Highest zone-center phonon (calculated without LO-TO splitting): calculated and measured

### Ni3S4 (Fd-3m)
| source | value | notes |
|---|---|---|
| expt. | 375 cm⁻¹ | Raman |
| r2SCAN | 407 cm⁻¹ | calculated |

### NaHF2 (R-3m)
| source | value | notes |
|---|---|---|
| expt. | 1500 cm⁻¹ | A2u, HF2 asymmetric stretch, broad band, vibrational and neutron spectroscopy |
| r2SCAN | 1426 cm⁻¹ | calculated |
| PBE | 1475 cm⁻¹ | calculated |
| optB86b-vdW | 1579 cm⁻¹ | calculated |
| LDA | 1822 cm⁻¹ | calculated |
| PBEsol | 1710 cm⁻¹ | calculated |

### PbSO3 (Pnma)
| source | value | notes |
|---|---|---|
| expt. | 965 cm⁻¹ | powder, infrared absorption in Nujol mull |
| r2SCAN | 969 cm⁻¹ | calculated |

### wurtzite-stannite Cu2CdGeSe4
| source | value | notes |
|---|---|---|
| expt. | 277 cm⁻¹ | powder, 295 K, micro-Raman |
| r2SCAN | 269 cm⁻¹ | calculated |

### fluorite ThO2
| source | value | notes |
|---|---|---|
| expt. | 466 cm⁻¹ | by Raman spectroscopy, on a single crystal |
| expt. | 465.7 cm⁻¹ | Raman |
| PBEsol+D3(BJ)-ATM | 459.1 cm⁻¹ | calculated |
| PET-MAD-S 1.6 (machine-learned potential) | 443.8 cm⁻¹ | calculated |
| PBEsol | 450.9 cm⁻¹ | calculated |
| r2SCAN | 450.6 cm⁻¹ | calculated |
| HSE06 | 459 cm⁻¹ | calculated |

### CIN (R3m)
| source | value | notes |
|---|---|---|
| expt. | 2172 cm⁻¹ | 78 K, Raman |
| rVV10 | 2142 cm⁻¹ | calculated |
| HSE06+D3 | 2309 cm⁻¹ | calculated |
| vdW-DF2 | 2169 cm⁻¹ | calculated |
| r²SCAN+D3(BJ) | 2220 cm⁻¹ | calculated |
| LDA | 2199 cm⁻¹ | calculated |

### cubic Rb2SiF6 (Fm-3m)
| source | value | notes |
|---|---|---|
| expt. | 732 cm⁻¹ | powder, infrared absorption in Nujol mull |
| PBE | 685.7 cm⁻¹ | calculated |
| PBEsol | 717.5 cm⁻¹ | calculated |
| r2SCAN | 726.5 cm⁻¹ | calculated |

### tetradymite-type Sb2Te2Se
| source | value | notes |
|---|---|---|
| expt. | 168 cm⁻¹ | rhombohedral tetradymite-type, 300 K, polarised micro-Raman |
| r²SCAN+rVV10 | 183.7 cm⁻¹ | calculated |
| optPBE-vdW | 173 cm⁻¹ | calculated |
| vdW-DF-C09 | 183 cm⁻¹ | calculated |
| PET-OMAD-S+D3(BJ) (machine-learned potential) | 175.7 cm⁻¹ | calculated |
| SevenNet-0+D3(BJ) (machine-learned potential) | 176.1 cm⁻¹ | calculated |

### wolframite-type InNbO4
| source | value | notes |
|---|---|---|
| expt. | 817 cm⁻¹ | powder, Raman spectroscopy |
| SevenNet-0+D3(BJ) (machine-learned potential) | 774.6 cm⁻¹ | calculated |
| PBEsol | 790.9 cm⁻¹ | calculated |
| HSE06 | 824.9 cm⁻¹ | calculated |
| r2SCAN | 807 cm⁻¹ | calculated |
| HSE12s+SOC | 847.2 cm⁻¹ | calculated |

### Li2NiW2O8 (P-1)
| source | value | notes |
|---|---|---|
| expt. | 915 cm⁻¹ | powder, infrared absorption |
| r²SCAN+U | 917 cm⁻¹ | calculated |

### CuNi(CN)4 (Cmcm)
| source | value | notes |
|---|---|---|
| expt. | 2209 cm⁻¹ | powder, 295 K, Raman |
| r²SCAN+rVV10 | 2267 cm⁻¹ | calculated |

### hieratite (K2SiF6)
| source | value | notes |
|---|---|---|
| expt. | 722 cm⁻¹ | cubic, powder, infrared and INS |
| expt. | 740 cm⁻¹ | powder, infrared absorption in Nujol mull |
| HSE06 | 737 cm⁻¹ | calculated |
| r2SCAN | 733 cm⁻¹ | calculated |
| r²SCAN+rVV10 | 735 cm⁻¹ | calculated |
| PBE | 692.4 cm⁻¹ | calculated |
| PBEsol | 724.4 cm⁻¹ | calculated |

### lithium-intercalated graphite (LiC6)
| source | value | notes |
|---|---|---|
| expt. | 1595 cm⁻¹ | Raman |
| PBEsol | 1429 cm⁻¹ | calculated |
| WC | 1444 cm⁻¹ | calculated |
| GFN1-xTB (tight binding) | 1396 cm⁻¹ | calculated |
| PET-OMAD-S (machine-learned potential) | 1399 cm⁻¹ | calculated |
| PBE | 1404 cm⁻¹ | calculated |

### gamma-CuBr
| source | value | notes |
|---|---|---|
| expt. | 138 cm⁻¹ | single crystal, 80 K, Raman |
| PBE0 | 126 cm⁻¹ | calculated |
| r2SCAN | 132.1 cm⁻¹ | calculated |
| LDA | 159.9 cm⁻¹ | calculated |
| PBE | 119.4 cm⁻¹ | calculated |
| PBEsol | 144.7 cm⁻¹ | calculated |

### LiInS2 (Pna21)
| source | value | notes |
|---|---|---|
| expt. | 400 cm⁻¹ | at room temperature, by infrared reflectivity, on a single crystal |
| expt. | 400.4 cm⁻¹ | single crystal, polarized infrared reflectivity fit |
| PBEsol | 381.7 cm⁻¹ | calculated |
| MACE-MPA-0 (machine-learned potential) | 371.2 cm⁻¹ | calculated |
| PBE | 360.7 cm⁻¹ | calculated |
| r2SCAN | 379.6 cm⁻¹ | calculated |

### antifluorite K2PtCl6 (Fm-3m)
| source | value | notes |
|---|---|---|
| expt. | 346 cm⁻¹ | cubic, powder, Raman and INS |
| PBEsol | 345.3 cm⁻¹ | calculated |
| PBE | 328.1 cm⁻¹ | calculated |